{"compound": "Al3Ga2BN2As4", "space_group": "Cm", "method": "PET-MAD-S 1.6 (machine-learned potential)", "bulk modulus [GPa]": 87}
{"compound": "Ga2Ir", "space_group": "Fm-3m", "method": "r2SCAN", "electron-phonon coupling constant λ": 0.753, "electrons' mean free path at 300 K [nm]": 7.199}
{"compound": "Pt3RuSr8", "space_group": "Pm-3m", "method": "HSE06", "formation energy [eV/atom]": -0.35}
{"compound": "PdK2C2", "space_group": "P-3m1", "method": "HSE06", "volume [Å³/atom]": 24.3}
{"compound": "Zn3Pd2Mg", "space_group": "P6/mmm", "method": "PET-OMAD-S (machine-learned potential)", "formation energy [eV/atom]": -0.45}
{"compound": "scheelite-type ScVO4", "space_group": "I41/a", "system": "+1.5% biaxial strain in the (001) plane", "method": "r2SCAN", "volume [Å³/atom]": 10.6, "experimental value": "unstrained ScVO4 (I41/amd): volume 11.72 Å³/atom (diffraction)"}
{"compound": "Ag8Cr", "space_group": "I4/mmm", "method": "MACE-MPA-0 (machine-learned potential)", "remark": "without LO-TO splitting", "highest zone-center phonon [cm-1]": 156}
{"compound": "Al3ZnCa2", "space_group": "R-3m", "method": "r2SCAN", "volume [Å³/atom]": 20.7}
{"compound": "Al2PtNb", "space_group": "P4/mmm", "method": "PBEsol", "elastic constant C13 [GPa]": 166.7, "elastic constant C33 [GPa]": 198.5, "elastic constant C44 [GPa]": 100.0, "Poisson's ratio (Hill average)": 0.361, "longitudinal speed of sound in a polycrystal [km/s]": 5.178, "transverse speed of sound in a polycrystal [km/s]": 2.416}
{"compound": "Co3MnB2", "space_group": "Fmm2", "method": "r2SCAN", "remark": "doubtful: the cell and its end members may not have kept one structure", "energy of mixing from Mn2B and Co2B in the I4/mcm structure [meV/atom]": -95.61}
{"compound": "SrBaSb2As2", "space_group": "Pm", "method": "MACE-MPA-0 (machine-learned potential)", "bulk modulus [GPa]": 33}
{"compound": "Mg3MnSe4", "space_group": "P-42m", "method": "r2SCAN", "volume [Å³/atom]": 26.1}
{"compound": "MoWGeSi3", "space_group": "Amm2", "method": "HSE06", "volume [Å³/atom]": 13.7}
{"compound": "beta-TaNO", "space_group": "P21/c", "system": "+1% biaxial strain in the (001) plane", "method": "r2SCAN", "static dielectric constant": 26.3}
{"compound": "CdZn3O2Se2", "space_group": "C2", "method": "r2SCAN+D3(BJ)-ATM", "remark": "doubtful: it includes the strain energy of another functional's geometry", "formation energy [eV/atom]": -1.09}
{"compound": "SnSiGe2", "space_group": "Fmm2", "system": "+4.5% biaxial (010) strain at constant perpendicular cell length", "method": "PET-OMat-S (machine-learned potential)", "energy relative to the unstrained cell [meV/atom]": 38.74, "mean in-plane stress, positive in tension [GPa]": 4.545}
{"compound": "zirconium disulphide (ZrS2)", "space_group": "R-3m", "method": "r2SCAN+D3(BJ)+SOC", "theoretical smallest direct gap [eV]": 1.862}
{"compound": "monoclinic hafnium(IV) oxide", "system": "2 GPa", "method": "r2SCAN", "lattice constant a [Å]": 5.071, "lattice constant b [Å]": 5.157, "lattice constant c [Å]": 5.238, "density [g/cm³]": 10.34, "mean distance to the nearest neighbour [Å]": 2.063, "shortest distance from Hf to its first shell of neighbours [Å]": 2.032, "experimental value": "HfO2 (P21/c): a = 5.117, b = 5.175, c = 5.291 Å (on the paper's own axes); HfO2 (monoclinic, P21/c) at ambient pressure: density 10.3 g/cm³ (powder)"}
{"compound": "In4AsPSb2", "space_group": "I-4", "system": "uniaxially strained by +1% along [001]", "method": "HSE06", "theoretical smallest direct gap [eV]": 0.515, "energy relative to the unstrained cell [meV/atom]": 0.504, "uniaxial stress, positive in tension [GPa]": 0.454}
{"compound": "Ga2In2AsP3", "space_group": "Pmm2", "method": "PET-OMat-S (machine-learned potential)", "mean lattice thermal conductivity at 300 K [W/(m K)]": 23.04, "mean lattice thermal conductivity at 300 K with a single isotope of each element [W/(m K)]": 23.34}
{"compound": "NaLi2As", "space_group": "Fm-3m", "system": "on the lattice of NaLi2Sb", "method": "PBEsol", "remark": "doubtful", "static dielectric constant": 32.3}
{"compound": "Cd3S2Te", "space_group": "I-4m2", "method": "PBEsol", "volume [Å³/atom]": 27.6}
{"compound": "CdGaAlSTe2Se", "space_group": "P1", "method": "PBEsol", "electron effective mass [m_e]": 0.18}
{"compound": "CuMgO2", "space_group": "P4/mmm", "method": "OFR2", "volume [Å³/atom]": 9.9}